Relaxed structures from a DFT study of interstitial Ta in ZrSiO4 (I41/amd)

They can include metastable forms and reference structures, such as a clean host or a free molecule. Learned potentials proposed many of the starting structures, and made any amorphous part.

A periodic cell (O168Si42TaZr42, charge -1), relaxed in r2SCAN with forces of up to 0.21 eV/Å left:
253
Lattice="-13.2452 0 5.988 -6.6226 -13.2452 0 3.3113 3.3113 14.9701" pbc="T T T"
O -4.525 -8.275 0.323
Si -3.31 -4.951 0.747
O -6.761 -10.313 1.137
O -7.071 -12.786 1.278
O -9.971 -12.798 1.818
O -3.307 -6.163 1.825
O -3.328 -3.734 1.818
Si -6.621 -4.953 2.247
Zr -3.336 -1.65 2.24
Si -6.869 -11.464 2.251
O -5.425 -8.274 2.647
O -7.858 -8.266 2.68
O -1.259 -1.731 2.69
O -5.414 -1.64 2.661
O -12.055 -11.585 3.305
O -5.604 -11.62 3.285
O -7.841 -4.954 3.317
O -5.401 -4.968 3.316
O -7.985 -11.417 3.388
Si -6.626 -8.27 3.74
Zr -9.932 -4.967 3.742
Zr -3.309 -4.967 3.745
Si -6.628 -1.655 3.739
Zr -10.001 -11.582 3.769
O -9.963 -2.875 4.147
O -9.981 -9.489 4.164
O -9.939 -7.055 4.169
O -3.312 -7.055 4.179
O -3.33 -2.879 4.169
O -3.314 -0.436 4.169
O -13.219 -9.49 4.801
O -6.612 -9.486 4.819
O -13.231 -7.049 4.8
O -6.622 -7.05 4.811
O -6.586 -2.88 4.801
O -6.633 -0.431 4.804
O -0.074 -0.432 4.815
Zr -13.228 -11.583 5.218
Si -9.945 -8.276 5.239
Zr -13.238 -4.972 5.236
Zr -6.618 -4.961 5.242
Si -9.888 -1.666 5.227
Si -3.307 -1.66 5.239
Zr -6.643 -11.585 5.267
O -15.283 -11.414 5.525
O -11.156 -11.585 5.673
O -8.727 -11.599 5.695
O -11.148 -4.979 5.652
O -8.713 -4.966 5.664
O -4.527 -4.978 5.663
O -2.088 -4.967 5.664
O -17.713 -11.63 5.756
O -11.157 -8.275 6.317
O -8.715 -8.295 6.3
O -4.539 -8.278 6.311
O -15.316 -8.207 6.267
O -8.659 -1.789 6.266
O -4.52 -1.654 6.313
O -2.084 -1.672 6.309
O -11.129 -1.589 6.281
Si -16.364 -11.453 6.719
Zr -13.251 -8.28 6.734
Zr -6.623 -8.276 6.732
Si -9.936 -4.989 6.736
Si -3.308 -4.98 6.736
Zr -13.321 -1.695 6.719
Zr -6.603 -1.653 6.743
Si -9.941 -11.598 6.756
O -6.584 0.448 7.137
O -13.246 -10.367 7.159
O -6.623 -10.366 7.172
O -13.236 -6.193 7.153
O -6.626 -6.191 7.16
O -13.222 -3.769 7.155
O -6.59 -3.756 7.154
O -0.01 0.432 7.173
Ta -11.527 0.249 7.584
O -9.367 0.417 7.578
O -16.269 -10.232 7.75
O -9.941 -10.375 7.818
O -9.925 -6.22 7.794
O -3.306 -6.2 7.807
O -9.972 -3.799 7.826
O -3.306 -3.76 7.808
O -3.313 0.424 7.817
Si -13.233 -11.592 8.234
Zr -9.936 -8.291 8.233
Zr -3.32 -8.299 8.216
Si -13.241 -4.981 8.233
Si -6.616 -4.97 8.231
Zr -3.287 -1.665 8.232
Si -0.008 1.655 8.239
Zr -16.546 -8.249 8.251
Zr -9.83 -1.696 8.279
O -7.733 -1.674 8.64
O -12.018 -8.28 8.662
O -7.842 -8.28 8.655
O -5.403 -8.273 8.66
O -14.45 -8.233 8.655
O -5.334 -1.659 8.676
O -1.202 -1.662 8.654
O -12.045 -1.614 8.712
O -14.419 -11.589 9.337
O -12 -11.594 9.29
O -14.465 -4.964 9.3
O -12.031 -4.988 9.315
O -7.835 -4.969 9.303
O -5.397 -4.979 9.305
O -1.226 1.656 9.311
O 1.209 1.654 9.311
Zr -16.624 -11.71 9.508
Si -13.24 -8.273 9.73
Si -6.625 -8.278 9.728
Zr -9.933 -4.98 9.724
Zr -3.311 -4.977 9.728
Si -6.557 -1.66 9.741
Si 0.015 -1.655 9.728
Zr -3.324 1.646 9.741
Si -13.295 -1.668 9.753
O -16.636 -9.505 10.109
O -9.934 -9.506 10.159
O -9.935 -7.068 10.15
O -3.299 -7.066 10.165
O -9.907 -2.933 10.207
O -3.288 -2.888 10.159
O -9.769 -0.485 10.189
O -3.283 -0.446 10.161
O -13.236 -9.49 10.803
O -6.626 -9.497 10.799
O -13.246 -7.057 10.808
O -6.624 -7.06 10.802
O -13.24 -2.883 10.821
O -6.587 -2.884 10.807
O -6.58 -0.451 10.821
O 0.007 -0.436 10.799
Zr -13.289 -11.592 11.218
Si -16.58 -8.317 11.202
Si -9.943 -8.283 11.223
Si -3.305 -8.287 11.236
Zr -13.242 -4.975 11.231
Zr -6.625 -4.964 11.226
Si -9.891 -1.688 11.245
Si -3.294 -1.666 11.228
Zr -0.009 1.658 11.223
O -17.801 -11.644 11.619
O -2.094 -4.961 11.641
O -4.541 1.646 11.643
O 2.084 1.661 11.648
O -15.3 -11.594 11.709
O -11.157 -4.985 11.656
O -8.709 -4.986 11.658
O -4.531 -4.975 11.652
O -2.099 1.654 11.659
O -15.353 -8.314 12.279
O -11.162 -8.275 12.296
O -8.724 -8.28 12.294
O -4.533 -8.285 12.302
O -8.694 -1.707 12.343
O -4.511 -1.669 12.304
O -2.078 -1.658 12.303
O -11.141 -1.645 12.288
Zr -13.263 -8.29 12.711
Zr -6.636 -8.272 12.717
Si -9.934 -4.971 12.721
Si -3.308 -4.97 12.719
Zr -13.23 -1.656 12.726
Zr -6.608 -1.652 12.728
Zr 0.007 -1.652 12.721
Si -9.953 1.639 12.684
Si -3.331 1.653 12.717
O -6.643 -10.367 13.141
O -13.255 -6.192 13.15
O -6.63 -6.181 13.145
O -6.616 -3.745 13.145
O -0.023 0.438 13.139
O -13.235 -10.364 13.157
O -13.237 -3.75 13.154
O -6.611 0.424 13.166
O -16.605 -10.385 13.78
O -9.959 -10.372 13.787
O -9.937 -6.188 13.795
O -3.294 -6.191 13.786
O -9.945 -3.751 13.795
O -3.305 -3.746 13.791
O -9.954 0.431 13.791
O -3.326 0.435 13.793
Zr -9.95 -8.278 14.204
Zr -3.349 -8.278 14.238
Si -13.245 -4.972 14.22
Si -6.625 -4.961 14.217
Zr -9.921 -1.649 14.218
Zr -3.305 -1.648 14.217
Si -6.633 1.655 14.217
Si -0.043 1.658 14.21
O -14.478 -8.284 14.632
O -12.036 -8.272 14.644
O -7.872 -8.285 14.632
O -5.453 -8.243 14.614
O -12.014 -1.655 14.643
O -5.393 -1.661 14.649
O -1.218 -1.651 14.646
O -7.836 -1.657 14.66
O -14.465 -4.967 15.291
O -12.028 -4.974 15.294
O -7.847 -4.954 15.284
O -5.407 -4.95 15.29
O 1.156 1.645 15.293
O -7.855 1.657 15.289
O -5.418 1.659 15.299
O -1.262 1.66 15.277
Si -13.261 -8.278 15.705
Si -6.66 -8.271 15.71
Zr -9.937 -4.961 15.708
Zr -3.311 -4.929 15.706
Si -6.613 -1.654 15.721
Zr -9.945 1.657 15.697
Zr -3.334 1.659 15.713
O -16.554 -9.5 16.141
O -9.937 -9.498 16.12
O -9.931 -7.052 16.124
O -9.936 -2.87 16.14
O -3.315 -2.857 16.14
O -9.93 -0.429 16.146
O -3.309 -0.426 16.142
O -13.264 -9.497 16.78
O -13.269 -7.058 16.779
O -6.663 -7.045 16.773
O -13.235 -2.875 16.785
O -6.614 -2.871 16.796
O -6.616 -0.432 16.787
Si -9.946 -8.276 17.183
Zr -13.252 -4.961 17.211
Zr -6.629 -4.963 17.212
Si -9.931 -1.651 17.213
Zr -6.634 1.656 17.211
O -11.16 -4.969 17.641
O -8.721 -4.953 17.62
O -4.54 1.647 17.64
O -8.719 1.682 17.646
O -11.169 -8.283 18.23
O -15.341 -8.3 18.318
O -11.152 -1.657 18.283
O -8.71 -1.652 18.282
Zr -13.233 -8.273 18.683
Si -9.931 -4.959 18.703
Si -9.944 1.665 18.71
O -13.284 -6.172 19.126
O -13.263 -3.735 19.121
O -6.563 2.886 19.144
O -9.948 0.431 19.767
O -9.973 2.881 19.794
Si -13.247 -4.948 20.201
O -12.024 -1.642 20.632

A periodic cell (O168Si42TaZr42, charge -3), relaxed in r2SCAN with forces of up to 0.23 eV/Å left:
253
Lattice="-13.2452 0 5.988 -6.6226 -13.2452 0 3.3113 3.3113 14.9701" pbc="T T T"
O -4.493 -8.207 0.281
Si -3.298 -4.955 0.752
O -6.843 -10.248 1.227
O -7.107 -12.81 1.358
O -9.964 -12.79 1.839
O -3.285 -6.168 1.827
O -3.319 -3.739 1.827
Si -6.612 -4.954 2.246
Zr -3.324 -1.643 2.246
Si -6.856 -11.458 2.272
O -5.397 -8.272 2.643
O -7.847 -8.213 2.704
O -1.254 -1.751 2.703
O -5.411 -1.637 2.67
O -12.056 -11.58 3.319
O -5.557 -11.629 3.28
O -7.828 -4.952 3.322
O -5.392 -4.971 3.317
O -7.958 -11.433 3.437
Si -6.6 -8.262 3.734
Zr -3.295 -4.982 3.735
Si -6.623 -1.649 3.749
Zr -10.011 -11.581 3.78
Zr -9.921 -4.94 3.753
O -9.957 -9.484 4.17
O -3.296 -7.063 4.174
O -9.931 -7.038 4.181
O -3.326 -2.889 4.178
O -9.967 -2.846 4.186
O -3.313 -0.441 4.177
O -13.248 -9.485 4.792
O -6.59 -9.483 4.811
O -13.211 -7.047 4.805
O -6.584 -7.049 4.819
O -6.584 -2.879 4.807
O -0.037 -0.454 4.808
O -6.626 -0.431 4.819
Zr -13.355 -11.586 5.242
Si -9.93 -8.267 5.239
Zr -13.228 -4.967 5.245
Zr -6.599 -4.959 5.242
Si -3.31 -1.666 5.241
Zr -6.648 -11.592 5.259
Si -9.906 -1.606 5.26
O -15.406 -11.575 5.606
O -11.197 -11.586 5.677
O -8.746 -11.607 5.709
O -11.13 -4.967 5.669
O -8.692 -4.973 5.664
O -4.511 -4.982 5.664
O -2.071 -4.976 5.665
O -11.144 -8.282 6.316
O -8.7 -8.29 6.298
O -4.515 -8.292 6.303
O -15.298 -8.202 6.287
O -8.651 -1.73 6.277
O -4.521 -1.661 6.319
O -2.086 -1.669 6.312
O -11.111 -1.649 6.369
Si -16.809 -11.442 6.571
Zr -13.239 -8.283 6.729
Zr -6.604 -8.277 6.728
Si -9.908 -4.992 6.741
Si -3.292 -4.98 6.736
Zr -13.316 -1.667 6.693
Zr -6.611 -1.649 6.749
Si -9.978 -11.603 6.75
O -13.228 -3.782 7.136
O -13.266 -10.37 7.151
O -6.637 -10.366 7.162
O -13.216 -6.204 7.168
O -6.609 -6.191 7.164
O -6.573 -3.759 7.153
O -6.604 0.434 7.171
O -0.016 0.429 7.165
Ta -11.567 0.204 7.59
O -16.385 -10.292 7.733
O -9.955 -10.38 7.819
O -9.916 -6.229 7.795
O -3.293 -6.202 7.804
O -9.884 -3.813 7.841
O -3.29 -3.761 7.807
O -3.334 0.422 7.821
O -9.384 0.296 7.898
Si -13.247 -11.585 8.234
Si -6.639 -11.589 8.229
Zr -16.534 -8.304 8.219
Zr -9.919 -8.299 8.231
Zr -3.3 -8.3 8.217
Si -13.222 -4.975 8.229
Si -6.594 -4.969 8.235
Zr -3.284 -1.667 8.232
Zr -9.803 -1.706 8.328
O -7.832 -8.278 8.642
O -14.434 -8.259 8.656
O -12.002 -8.293 8.663
O -5.396 -8.273 8.656
O -12.015 -1.754 8.729
O -7.721 -1.748 8.669
O -5.321 -1.66 8.687
O -1.198 -1.647 8.652
O -12.005 -11.589 9.288
O -14.441 -4.964 9.306
O -12.008 -4.975 9.311
O -7.811 -4.968 9.309
O -5.372 -4.974 9.303
O -1.235 1.649 9.298
O 1.206 1.659 9.291
O -14.402 -11.525 9.364
Zr -16.55 -11.683 9.515
Si -13.224 -8.28 9.729
Si -6.621 -8.274 9.727
Zr -9.905 -4.989 9.729
Zr -3.284 -4.994 9.74
Si -13.274 -1.7 9.745
Si 0.017 -1.629 9.727
Zr -3.327 1.644 9.74
Si -6.538 -1.677 9.754
O -16.566 -9.517 10.116
O -3.258 -7.078 10.147
O -9.91 -9.507 10.162
O -9.91 -7.073 10.152
O -9.868 -2.943 10.233
O -3.267 -2.888 10.167
O -9.897 -0.484 10.238
O -3.281 -0.445 10.159
O -13.211 -9.486 10.815
O -6.658 -9.509 10.772
O -13.226 -7.058 10.8
O -6.643 -7.044 10.782
O -13.254 -2.893 10.843
O -6.555 -2.886 10.832
O -6.591 -0.45 10.814
O 0.006 -0.411 10.794
Zr -13.277 -11.586 11.226
Si -16.548 -8.318 11.199
Si -9.905 -8.286 11.233
Si -3.32 -8.309 11.227
Zr -13.225 -4.977 11.233
Zr -6.599 -4.98 11.234
Si -3.286 -1.662 11.23
Zr -0.016 1.679 11.222
Si -9.909 -1.702 11.273
O -17.818 -11.628 11.633
O -4.502 -4.972 11.638
O -4.541 1.649 11.647
O 2.072 1.649 11.624
O -15.312 -11.614 11.683
O -11.138 -4.985 11.66
O -8.69 -4.991 11.662
O -2.062 -4.986 11.665
O -2.104 1.647 11.657
O -4.615 -8.296 12.157
O -15.325 -8.306 12.278
O -11.137 -8.272 12.291
O -8.696 -8.277 12.31
O -11.145 -1.7 12.325
O -8.692 -1.688 12.349
O -4.508 -1.649 12.3
O -2.071 -1.635 12.303
Zr -13.231 -8.286 12.716
Zr -6.555 -8.269 12.749
Si -9.913 -4.972 12.725
Si -3.293 -4.978 12.734
Zr -13.234 -1.659 12.727
Zr -6.597 -1.65 12.74
Zr 0.014 -1.627 12.72
Si -9.958 1.634 12.675
Si -3.329 1.656 12.723
O -6.661 -10.372 13.135
O -13.236 -6.187 13.147
O -6.606 -6.163 13.149
O -0.02 0.45 13.147
O -13.235 -10.367 13.157
O -13.23 -3.748 13.157
O -6.606 -3.734 13.156
O -6.611 0.431 13.163
O -16.584 -10.388 13.763
O -9.956 -10.366 13.789
O -9.921 -6.186 13.8
O -3.351 -6.147 13.832
O -9.914 -3.749 13.795
O -3.3 -3.709 13.762
O -9.956 0.426 13.783
O -3.328 0.44 13.798
Zr -9.91 -8.274 14.211
Si -13.23 -4.969 14.22
Si -6.604 -4.951 14.227
Zr -9.912 -1.649 14.235
Zr -3.292 -1.644 14.222
Si -6.628 1.656 14.225
Si -0.051 1.669 14.219
Zr -3.02 -8.357 14.449
O -14.453 -8.281 14.615
O -12.016 -8.262 14.631
O -5.409 -8.278 14.611
O -7.855 -8.271 14.669
O -12.008 -1.639 14.651
O -7.821 -1.637 14.667
O -5.387 -1.64 14.658
O -1.209 -1.625 14.654
O -14.452 -4.958 15.284
O -12.002 -4.957 15.28
O -7.829 -4.957 15.29
O -5.403 -4.9 15.31
O 1.138 1.647 15.308
O -7.856 1.652 15.283
O -5.413 1.658 15.3
O -1.274 1.668 15.282
Si -13.241 -8.273 15.698
Si -6.6 -8.272 15.707
Zr -9.902 -4.956 15.711
Zr -3.294 -4.939 15.679
Si -6.602 -1.634 15.737
Zr -9.944 1.662 15.689
Zr -3.336 1.668 15.724
O -16.549 -9.508 16.095
O -9.945 -9.488 16.136
O -9.935 -7.045 16.14
O -9.898 -2.856 16.131
O -3.303 -2.848 16.132
O -9.922 -0.425 16.146
O -3.304 -0.417 16.154
O -13.244 -9.499 16.748
O -13.256 -7.037 16.75
O -6.621 -7.046 16.786
O -6.611 -2.852 16.808
O -13.231 -2.848 16.779
O -6.607 -0.413 16.807
Si -9.946 -8.267 17.205
Zr -6.594 -4.959 17.219
Zr -13.2 -4.922 17.194
Si -9.915 -1.646 17.216
Zr -6.642 1.692 17.236
O -8.678 -4.962 17.637
O -11.088 -4.873 17.581
O -8.737 1.675 17.631
O -4.535 1.655 17.651
O -15.347 -8.382 18.269
O -11.168 -8.268 18.259
O -11.143 -1.659 18.275
O -8.698 -1.65 18.288
Zr -13.259 -8.174 18.683
Si -9.907 -4.949 18.698
Si -9.962 1.657 18.698
O -12.954 -6.021 18.988
O -13.255 -3.67 19.129
O -6.619 2.896 19.119
O -9.946 0.405 19.736
O -10.026 2.847 19.785
Si -13.194 -4.921 20.172
O -14.352 -7.397 20.292
O -12.015 -1.637 20.633

A periodic cell (O168Si42TaZr42, charge +5), relaxed in r2SCAN with forces of up to 0.15 eV/Å left:
253
Lattice="-13.2452 0 5.988 -6.6226 -13.2452 0 3.3113 3.3113 14.9701" pbc="T T T"
O -4.514 -8.274 0.341
Si -3.25 -4.968 0.731
O -6.623 -12.811 1.184
O -6.613 -10.369 1.175
O -9.932 -12.795 1.813
O -3.253 -6.178 1.81
O -3.257 -3.745 1.794
Zr -3.331 -1.637 2.227
Si -6.618 -11.583 2.251
Si -6.587 -4.968 2.259
O -7.816 -8.252 2.68
O -5.38 -8.263 2.68
O -5.418 -1.659 2.67
O -1.237 -1.682 2.693
O -12.032 -11.591 3.322
O -7.835 -11.577 3.324
O -7.812 -4.966 3.323
O -5.371 -4.957 3.34
Zr -9.933 -11.56 3.725
Zr -9.861 -4.97 3.745
Zr -3.301 -4.946 3.736
Si -6.64 -1.653 3.737
Si -6.597 -8.246 3.753
O -3.326 -2.867 4.136
O -3.342 -0.407 4.133
O -9.909 -9.469 4.167
O -9.922 -7.032 4.165
O -3.297 -7.019 4.186
O -9.961 -2.897 4.17
O -13.234 -9.467 4.83
O -6.607 -9.464 4.83
O -13.25 -6.99 4.783
O -6.583 -7.029 4.829
O -6.643 -2.867 4.819
O -6.66 -0.431 4.808
O -0.004 -0.437 4.82
Zr -13.245 -11.58 5.233
Zr -6.613 -11.528 5.22
Si -9.919 -8.25 5.242
Si -9.986 -1.678 5.24
Si -3.336 -1.633 5.175
Zr -6.574 -4.949 5.265
Zr -13.149 -4.957 5.369
O -11.153 -11.515 5.639
O -17.773 -11.595 5.669
O -15.337 -11.613 5.671
O -8.699 -11.536 5.66
O -11.104 -4.958 5.685
O -8.67 -4.953 5.662
O -2.012 -4.926 5.709
O -4.465 -4.834 5.749
O -15.309 -8.259 6.326
O -4.51 -8.259 6.324
O -11.147 -8.234 6.306
O -8.7 -8.24 6.315
O -11.199 -1.683 6.315
O -8.763 -1.651 6.305
O -4.572 -1.623 6.256
O -2.128 -1.608 6.257
Si -16.556 -11.586 6.748
Si -9.935 -11.462 6.696
Zr -13.228 -8.301 6.75
Zr -6.618 -8.252 6.745
Si -9.874 -4.945 6.747
Zr -6.72 -1.644 6.7
Si -3.219 -4.898 6.785
Zr -13.276 -1.636 6.754
O 0.007 0.478 7.139
O -13.251 -10.377 7.156
O -6.589 -10.34 7.19
O -13.223 -6.186 7.179
O -6.587 -6.159 7.174
O -13.233 -3.751 7.179
O -6.636 -3.718 7.17
O -6.598 0.427 7.161
O -16.546 -10.361 7.813
O -9.926 -10.292 7.809
O -9.9 -6.157 7.822
O -3.309 -6.132 7.849
O -9.908 -3.73 7.815
O -9.953 0.44 7.819
O -3.36 0.554 7.766
O -3.026 -3.677 7.925
Zr -3.516 -1.409 8.059
Si -13.248 -11.594 8.23
Si -6.629 -11.567 8.246
Zr -16.539 -8.272 8.244
Zr -3.309 -8.29 8.193
Zr -9.92 -8.227 8.237
Si -13.232 -4.97 8.245
Si -6.636 -4.938 8.234
Zr -9.978 -1.64 8.233
O -1.354 -1.35 8.527
O -7.882 -1.642 8.648
O -14.451 -8.295 8.658
O -12.012 -8.295 8.656
O -7.828 -8.232 8.665
O -5.379 -8.246 8.666
O -12.051 -1.686 8.681
O -5.441 -1.698 8.657
O -18.647 -11.572 9.317
O -14.465 -11.602 9.305
O -12.026 -11.575 9.301
O -14.449 -4.968 9.312
O -12.016 -4.968 9.31
O -7.836 -4.956 9.32
O -5.402 -4.904 9.306
Ta -1.243 -3.01 9.268
O 1.224 1.531 9.316
O -1.229 1.701 9.311
Zr -16.556 -11.573 9.733
Zr -9.953 -11.506 9.739
Si -13.232 -8.31 9.722
Si -6.608 -8.231 9.729
Zr -9.919 -4.95 9.722
Si -6.677 -1.662 9.723
Zr -3.45 -5.156 9.81
Si -13.267 -1.686 9.753
O -3.404 -0.412 10.107
O -16.543 -9.477 10.162
O -9.922 -9.465 10.165
O -3.327 -7.116 10.172
O -9.951 -7.026 10.174
O -9.966 -2.877 10.151
O -3.015 -2.847 10.18
O -9.967 -0.427 10.157
O -13.241 -9.51 10.817
O -6.603 -9.458 10.795
O -13.236 -7.08 10.783
O -6.593 -7.018 10.807
O -6.65 -2.877 10.797
O -6.628 -0.445 10.792
O -13.256 -2.876 10.892
O 0.039 -0.342 10.852
Zr -13.231 -5.033 11.137
Si -16.544 -8.254 11.226
Si -9.931 -8.25 11.24
Si -9.963 -1.654 11.201
Si -3.312 -1.553 11.234
Zr -6.634 1.645 11.218
Si -3.31 -8.33 11.262
Zr -6.671 -4.951 11.258
Zr -0.052 1.762 11.273
O -2.095 -5.023 11.637
O -4.545 1.671 11.649
O 2.066 1.658 11.645
O -17.778 -11.594 11.662
O -15.337 -11.602 11.658
O -8.741 -4.97 11.651
O -11.203 -4.928 11.687
O -4.529 -4.95 11.665
O -2.117 1.645 11.658
O -15.326 -8.25 12.308
O -11.153 -8.277 12.31
O -8.706 -8.265 12.304
O -4.532 -8.304 12.312
O -11.166 -1.665 12.315
O -8.725 -1.679 12.265
O -4.534 -1.722 12.252
O -2.098 -1.537 12.305
Zr -13.231 -8.333 12.72
Zr -6.622 -8.246 12.743
Si -9.956 -4.994 12.722
Si -3.292 -4.969 12.745
Zr -6.605 -1.647 12.698
Zr -13.255 -1.508 12.67
Si -9.933 1.634 12.727
Si -3.339 1.65 12.735
Zr -0.107 -1.643 12.779
O -13.185 -6.164 13.08
O -6.603 -6.164 13.146
O -6.609 0.424 13.132
O -13.261 -10.383 13.165
O -6.649 -10.356 13.158
O -6.639 -3.729 13.158
O -0.011 0.436 13.179
O -13.381 -3.605 13.629
O -16.557 -10.379 13.8
O -9.946 -10.379 13.806
O -9.933 -6.205 13.799
O -3.304 -6.189 13.805
O -9.961 -3.774 13.79
O -3.262 -3.729 13.785
O -9.918 0.418 13.815
O -3.345 0.419 13.794
Zr -9.838 -1.715 14.101
Zr -9.927 -8.304 14.228
Zr -3.309 -8.287 14.237
Si -6.588 -4.954 14.228
Si -6.623 1.628 14.221
Si -0.015 1.668 14.237
Si -13.122 -5.135 14.265
Zr -3.321 -1.656 14.265
O -7.841 -8.257 14.647
O -5.402 -8.262 14.643
O -5.393 -1.667 14.634
O -1.192 -1.668 14.648
O -7.827 -1.586 14.631
O -14.47 -8.256 14.652
O -12.035 -8.274 14.651
O -11.945 -1.606 14.765
O -14.424 -5.086 15.323
O -7.808 -4.993 15.294
O -5.369 -4.939 15.294
O -7.853 1.611 15.289
O -5.415 1.627 15.3
O -1.236 1.661 15.301
O 1.21 1.683 15.3
O -11.972 -5.083 15.364
Si -13.25 -8.32 15.726
Si -6.619 -8.264 15.718
Zr -9.844 -5.039 15.724
Zr -3.287 -4.972 15.735
Si -6.605 -1.657 15.711
Zr -9.904 1.735 15.709
Zr -3.324 1.651 15.726
O -16.551 -9.51 16.137
O -9.948 -9.508 16.146
O -9.663 -2.905 16.053
O -3.28 -2.87 16.15
O -3.29 -0.445 16.147
O -9.922 -7.076 16.152
Si -11.882 -0.945 16.219
O -10.202 -0.475 16.185
O -13.264 -9.539 16.788
O -13.249 -7.11 16.824
O -6.611 -7.045 16.794
O -13.472 -2.979 16.781
O -6.639 -2.871 16.785
O -6.636 -0.454 16.8
Si -9.937 -8.297 17.225
Zr -6.581 -4.965 17.227
Si -9.797 -1.81 17.188
Zr -6.625 1.632 17.219
Zr -13.165 -5.117 17.354
O -8.682 -4.965 17.649
O -8.75 1.59 17.619
O -4.549 1.641 17.638
O -11.109 -4.923 17.65
O -11.389 -1.809 17.67
O -15.33 -8.303 18.298
O -11.163 -8.276 18.291
O -8.778 -1.623 18.36
Zr -13.241 -8.34 18.746
Si -9.891 -4.941 18.732
Si -9.962 1.625 18.715
O -13.239 -3.76 19.142
O -6.665 2.846 19.132
O -13.209 -6.202 19.182
O -10.012 0.379 19.761
O -9.93 2.844 19.788
Si -13.223 -4.96 20.248
O -11.997 -1.664 20.542
